Computed values

When CuAuI2 in Pccm is calculated with HSE, the calculated electronic band gap is 1.87 eV.

We ran r²SCAN on M-TaNdO<sub>4</sub> and found that its volume is 13.3 Å^3/atom. In experiments on it, the volume is 13.12 Å³/atom (diffraction).

We ran r²SCAN on SiSbH in Cmc21 and found that its average electron effective mass is 0.28 m0.

We ran GGA-PBEsol on AcLi<sub>2</sub>RbF<sub>6</sub> in P4/mmm, no. 123 and found that its optical permittivity ε<sub>opt</sub> is 2.60, its lowest optical phonon frequency at Γ is 40 cm-1, its max. Gamma-point phonon frequency (incl. LO/TO splitting) is 538 cm-1 and its mean polar phonon frequency is 43 cm-1.

We ran r²SCAN+rVV10, averaged at 300 K on CrAsS in Pmn21 and found that its average effective mass of holes is 0.49 m0.

We ran linear response in PBEsol on YCoSi2 in Cmcm and found that its electron-phonon coupling constant λ is 0.47.

When Be<sub>2</sub>PtRu in Fm-3m, no. 225 is calculated with GGA-PBEsol, the density is 12.11 g/cm3 and the density of states at the Fermi energy is 0.71 per eV per atom.

We ran r²SCAN on B2 TlCl and found that its calculated electronic band gap is 2.51 eV. Measurements on it find a band gap of 3.2 eV (single crystal, luminescence excitation spectra).

When Y<sub>2</sub>GeSbS<sub>2</sub> in P-4m2, no. 115 (wavelength: 633, thickness: 10) is calculated with GGA-PBEsol, the CIELAB chroma is 8, the solar absorptance α<sub>s</sub> (flat surface) is 48 %, the daylight transmittance at a film thickness of 10 nm is 46 %, the hyperbolic bandwidth is 0.27 eV and the ΔR between polarizations at 633 nm is 24 points.

We ran r²SCAN+rVV10 on Sc<sub>2</sub>CI<sub>2</sub> in R-3m, no. 166 and found that its E<sub>f</sub> is -0.96 eV per atom.

When VGaO<sub>4</sub> in I4<sub>1</sub>md, no. 109 is calculated with r²SCAN (remark: without LO-TO splitting), the highest optical phonon frequency at Γ is 817 cm-1.

When PdIrLu<sub>2</sub> in P4/mmm, no. 123 is calculated with r²SCAN, the volume is 19.3 Å^3/atom.